formula, symmetry, system, theory, result, measured
Ag5Cl3Br2, Immm, -, PBEsol, volume 21.3 Å3/atom, -
ScIn2GaO6, R3, -3.6% equibiaxial strain in (0001), SevenNet-l3i5 (machine-learned potential), lowest zone-centre optic mode frequency (negative when imaginary) 133.3 cm⁻¹, -
Zr2Si4C3Ge3, P3m1, -, PBE+SOC, DOS near EF (about ±0.4 eV) 0.135 states/eV per atom, -
melilite-type Ba2CoGe2O7, -, -, PBE+U, max. atomic spin moment ms 2.700 Bohr magnetons, "ordered moment 2.81 μB (melilite type, orthorhombic Cmm2 description, single crystal, for Co, 0 K, unpolarized single-crystal neutron diffraction)"